Simulation summary

According to N12, Cd₃Pb₃S₂Se₄ [P3m1] has a harmonic mean of the directional hole effective masses of 1.032 m_e.

According to Stillinger-Weber (force field), Hg2Cd3Se3Te2 [R3m] has an average volume per atom of 30.2 Å^3/atom.

At the mBEEF level, Cd₂Hg₂STe₃ [R3m] (remark: doubtful: it includes the strain energy of another functional's geometry) shows a formation energy per atom of -0.37 eV/atom.

According to revTPSS, A15 Ti₃Ir (+0.75% uniaxial strain parallel to [110]) has a calculated energy band gap of 0.00 eV. Measurements on unstrained Ti3Ir (Pm-3n) find a band gap of 0 eV (a metal, no gap).

According to PET-OMat-S+D3(BJ) (machine-learned potential), lithium selenogallate (LiGaSe₂) [Ibam] (remark: without LO-TO splitting) has a highest Γ-point phonon frequency of 329 cm^-1.

At the vdW-DF2 level, BaSr2Mg3O6 [C2] shows a harmonic mean of the directional hole effective masses of 2.901 m_e.

According to r²SCAN, Ca2IrZnC [P4/mmm] (at 20 GPa) has an electronic density of states near the Fermi level (within about 0.2 eV) of 0.419 states/eV per atom.

At the HSE06 level, infinite-layer LaNiO₂ (remark: doubtful) shows an incompressibility of 153 GPa.

According to HSE06, V₄PbC₂As [P-6m2] has an incompressibility of 175 GPa.

At the r²SCAN+rVV10 level, Mo₂ZrSe₅Te [P3m1] (lattice fixed to that of Hf₂ZrSe₅Te) shows a mean nearest-neighbour (NN) spacing of 2.664 Å and an average nearest-neighbor distance at the 6-coordinate Mo site of 2.665 Å.

According to GGA-PBEsol, CePt [Pm-3m] has a total magnetic moment per atom of 0.38 μB/atom.

At the GGA-PBEsol level, Zr₂AlC MAX phase shows an incompressibility of 132 GPa.

According to r²SCAN50, TlCu3Se2 [C2/m] has a calculated minimum direct band gap of 3.522 eV.

According to r²SCAN, FePd₇ [Fm-3m] (+2.25% biaxial strain in (110), no Poisson relaxation) has an electronic density of states near the Fermi level (within about 0.2 eV) of 1.076 states/eV per atom, a near-EF spin polarization of -61.27 %, a maximum spin magnetic moment on a single atom of 3.671 Bohr magnetons, an orbital magnetic moment μL of the most magnetic species of 0.069 Bohr magnetons, an E_strain of 18.02 meV per atom and a mean in-plane normal stress in the tension-positive convention of 8.158 GPa.

According to r²SCAN, Sn₅SSe₄ [C2/m] has an average volume per atom of 26.7 Å^3/atom.

At the BLYP level, Ti2FeIr2CuGa2 [P-4m2] (P-4m2 order with 100% unlike pairs) shows a total magnetic moment per atom of 0.01 μB/atom.

At the r²SCAN level, ZrTa3Pt2Ge4 [Cm] (-1% uniaxial strain along [001]) shows an electronic density of states near the Fermi level (within about 0.2 eV) of 0.352 states/eV per atom, an E_strain of 0.671 meV per atom and a uniaxial stress (tension positive) of -1.232 GPa.

According to HSE03, RuCo₂NiGe₂ [P3m1] (lattice fixed to that of RuCo₂NiSi₂) has an electronic density of states near the Fermi level (within about 0.2 eV) of 0.274 states/eV per atom, a near-EF spin polarization of 31.12 % and a maximum spin magnetic moment on a single atom of 1.460 Bohr magnetons.

According to GGA-PBEsol, NdZnAl [P-62m] has a total magnetic moment per atom of 1.26 μB/atom.

According to N12, Ca₄HgPb₂ [R-3m] has an incompressibility of 31 GPa.

According to GGA-PBEsol, Gd₂MoO₂ [I4/mmm] has a total magnetic moment per atom of 3.57 μB/atom.

At the r²SCAN level, InGa₃Sb₂As₂ [P3m1] shows an average volume per atom of 27.3 Å^3/atom.

According to rVV10, Pt₅Cu [Cmmm] has an electronic density of states near the Fermi level (within about 0.2 eV) of 1.014 states/eV per atom.

At the HSE06 level, FeIr₂ [P-3m1] (parallel spin alignment) shows a calculated energy band gap of 0.00 eV.

At the EAM (force field) level, Co₂Ni₂Cu₃ [Imm2] shows a G_VRH of 69.53 GPa, a Young's modulus (Voigt–Reuss–Hill average) of 181.4 GPa, a polycrystalline Poisson's ratio ν (Hill average) of 0.304, a longitudinal wave velocity of the polycrystalline aggregate of 5.266 km/s, an aggregate shear-wave velocity VS of 2.792 km/s and a θD^el of 413.7 K.

At the SevenNet-0 (machine-learned potential) level, Ca2InGaN2 [P4mm] shows an incompressibility of 63 GPa.

According to GGA-PBEsol, NbVPt₂ [P4/mmm] has a crystal density of 15.01 g/cm³, a mean nearest-neighbour (NN) spacing of 2.707 Å, a lattice constant a of 2.726 Å, a c-axis lattice parameter of 23.85 Å and an average nearest-neighbor distance at the 12-coordinate Nb site of 2.801 Å.

According to OFR2, bismuth monotelluride (BiTe) [F-43m] has an average volume per atom of 44.8 Å^3/atom. Experiment gives BiTe (P-3m1) a volume of 33.94 Å³/atom (diffraction).

At the r²SCAN level, Pd3In2 [P-3m1] shows an average volume per atom of 19.0 Å^3/atom.

At the r²SCAN level, Pd₈Zn₃ [C2/m] shows an electronic density of states near the Fermi level (within about 0.4 eV) of 0.721 states/eV per atom.

According to rVV10, SnZrSe2Te2 [C2/m] has an average nearest-neighbor distance at the 6-coordinate Sn site of 2.992 Å.

According to PET-MAD-S 1.6 (machine-learned potential), SrPbSn2O6 [I-42m] (+3% biaxial strain in the (100) plane) has an average volume per atom of 13.8 Å^3/atom.